HSE06 gives cubic Mg2ScCu (space group F-43m, cubic) an incompressibility of 57 GPa.

HSE12+SOC gives Ge3Sn2C3 (space group Fmm2) a volume of 16.2 Å³/atom.

PBEsol gives CaF2-type NiSi2 ((001) plane strained biaxially by +2%, remaining dimensions unchanged) (remark: without LO-TO splitting) an ω_max(Γ) of 320 cm⁻¹.

r2SCAN predicts that K2S (space group Fm-3m) has a formation enthalpy of -1.26 eV per atom. Measurements on K2S (Fm-3m) find a formation enthalpy of -376 kJ/mol (298 K).

r2SCAN gives monoclinic In2PSb (space group Cm, monoclinic) a ρ_calc of 5.268 g/cc, a mean NN distance of 2.630 Å, a lattice constant a of 14.57 Å, a cell length b of 4.403 Å, a unit-cell edge length c of 7.636 Å and a lattice parameter β (conventional cell) of 100.1 °.

HSEsol gives Ru4Zr3Ge (space group Im-3m) a volume of 15.7 Å³/atom.

GLLB-SC predicts that HfTeH2 (space group R3m) has a theoretical direct band gap of 1.374 eV.

PBEsol gives orthorhombic Sr2Au3Ga (space group Pmm2, orthorhombic) a volume of 24.4 Å³/atom.

GFN1-xTB (tight binding) gives orthorhombic TiSe2 (space group Pbcn, orthorhombic) ((001) plane strained biaxially by -2.4%) (remark: doubtful: it relaxed to a cell whose proportions differ from the given one's by over 8%; without LO-TO splitting) an ω_max(Γ) of 272 cm⁻¹.

r2SCAN+SOC predicts that gurimite (Ba3V2O8) has a volume of 15.9 Å³/atom. As measured, it has a volume of 15.88 Å³/atom (diffraction).

PBEsol gives Mg2CdZnSe4 (space group I-42m) a formation enthalpy of -0.91 eV per atom.

PBEsol gives cubic VFe3 (space group Pm-3m, cubic) (remark: doubtful) a density of electronic states g(E) within roughly 0.2 eV on either side of the Fermi level of 0.949 states/eV per atom, an average Fermi velocity of 3.677 10⁵ m/s, a DOS spin polarization near E_F of -35.03 %, a G_Hill of 110.1 GPa, an isotropic Young's modulus in the Voigt–Reuss–Hill (VRH) scheme of 287.4 GPa and an elastic stiffness c11 of 321.1 GPa.

HSE06 predicts that triclinic La4Al3GaO12 (space group P-1, triclinic) has a formation enthalpy of -3.28 eV per atom.

TM predicts that tetragonal CdSiN2 (space group I-4m2, tetragonal) has a theoretical E_gap of 0.00 eV.

r2SCAN predicts that rhombohedral Sb (space group R-3m) (+1% biaxial strain in the (11-20) plane) (remark: without LO-TO splitting) has an ω_max(Γ) of 159 cm⁻¹. Experimentally, unstrained Sb (R-3m) has a highest zone-centre phonon of 155.8 cm⁻¹ (single crystal, 7 K, femtosecond pump-probe reflectivity).

LDA predicts that NbMo (space group Pm-3m) has a volume of 15.9 Å³/atom.